Calculated properties

Calculations on a sheet of B2PN with HSE06 yield a calculated band gap E_g of 2.78 eV.
With MACE-MPA-0 (machine-learned potential), we obtain for scandium phosphide (space group P63/mmc) a compression modulus of 88 GPa.
Calculations on Mg2CdZnO4 (space group I4/mmm) with PBE yield a reciprocal of the direction-averaged inverse hole effective mass of 0.724 m_0 and an energy difference ΔE with respect to the P4mm arrangement having 29% dissimilar-atom pairs of 14.11 meV per atom.
With r²SCAN, we obtain for RbMnV2O7 (space group P2/c) a net magnetic moment μ of 0.36 μB/atom.
With PET-OMat-S (machine-learned potential), we obtain for rocksalt barium selenide ([111] axis strained uniaxially by +2.4%) an energy relative to the unstrained structure of 2.711 meV per atom and a uniaxial stress (+ tensile, − compressive) of 1.004 GPa.
With LDA, we obtain for InAl2GaS6 (space group R3) a calculated minimum vertical band gap of 1.847 eV.
With PET-OMat-S+D3(BJ) (machine-learned potential), we obtain for Sn3SSe5 (space group P3m1) a C44 of 8.31 GPa and a Poisson's ratio from the Hill-averaged bulk and shear moduli of 0.274.
Calculations on CrCo3Tl2Se4 (space group P-4m2) with r²SCAN yield a net magnetic moment μ of 0.84 μB/atom.
Calculations on a two-dimensional (2D) nanosheet of Sn4Se4TeS3 with PET-MAD-S 1.6 (machine-learned potential) yield a formation energy from the elements of -0.39 eV per atom.
Calculations on WCo3 (space group Pmmm) (spins antiparallel between neighbouring (110) planes) with PBEsol yield an average volume per atom of 11.4 Å³ per atom. As measured, WCo3 (P63/mmc) has a volume of 11.69 Å³/atom (diffraction).
With LDA, we obtain for MgCdPI (space group P3m1) (under biaxial strain of +1% in the (0001) plane, other dimensions fixed) an energy relative to the unstrained structure of 1.927 meV per atom and a mean in-plane stress σ_∥ (positive = tensile) of 1.111 GPa.
With PBEsol, we obtain for SiSn (space group P3m1) ((0001) plane strained biaxially by +1.5%) an average DOS within approximately ±0.2 eV of the Fermi level of 0.150 states/eV per atom.
With PBEsol, we obtain for Al4TeSeP2 (space group Fmm2) (external pressure of 3 GPa) a cell parameter a of 6.157 Å, a unit-cell edge length b of 9.331 Å, a lattice parameter c of 10.75 Å, a mass density of 4.047 g/cc, a mean NN distance of 2.456 Å and a shortest Al–X distance (X in the first shell) of 2.354 Å.
Calculations on CrNbS4 (space group Cmmm) (spins antiparallel between neighbouring (110) planes) with r²SCAN yield an average DOS within approximately ±0.4 eV of the Fermi level of 0.300 states/eV per atom and a largest local spin magnetic moment μ_spin of 2.613 Bohr magnetons.
Calculations on RhCoAl2 (space group P4/mmm) ([100] axis strained uniaxially by +0.75%) with PBE yield an average volume per atom of 12.7 Å³ per atom.
With PBE, we obtain for Sr2PbMoO6 (space group Fm-3m) (remark: doubtful: the gap is so narrow that the bands may be inverted) a reciprocal of the direction-averaged inverse hole effective mass of 0.270 m_0.
Calculations on K2NiF4-type distrontium ruthenate ((001) plane strained biaxially by -1.6%) with PBE yield a net magnetic moment μ of 0.03 μB/atom.
With r²SCAN, we obtain for CdZnTe2 (space group P3m1) ((0001) plane strained biaxially by -1%) a reciprocal of the direction-averaged inverse hole effective mass of 0.265 m_0, an energy relative to the unstrained structure of 1.834 meV per atom and a mean in-plane stress σ_∥ (positive = tensile) of -0.862 GPa.
Calculations on Mo4SSe3Te4 (space group P3m1) ((0001) plane strained biaxially by +0.8%) with PBE+D3(BJ) yield a (0001) out-of-plane strain of -0.326 %.
Calculations on Na2PbSn (space group P63/mmc) with PBEsol (remark: doubtful) yield an average DOS within approximately ±0.2 eV of the Fermi level of 0.376 states/eV per atom.
Calculations on γ-TiCu (space group P4/nmm) (-0.5% biaxial strain in the (100) plane) with PET-OMat-S (machine-learned potential) yield an energy relative to the unstrained structure of 0.240 meV per atom and a mean in-plane stress σ_∥ (positive = tensile) of -0.609 GPa.
Calculations on Sn4GeSi7 (space group Pm) with HSE06 yield a calculated minimum vertical band gap of 0.808 eV.
Calculations on Pb2WO5 (space group C2/m) with SevenNet-l3i5 (machine-learned potential) yield an average volume per atom of 18.9 Å³ per atom.
Calculations on PbGe7 (space group Amm2) with PET-MAD-S 1.6 (machine-learned potential) (remark: without LO-TO splitting) yield a maximum zone-center phonon frequency (no LO-TO splitting) of 270 cm⁻¹.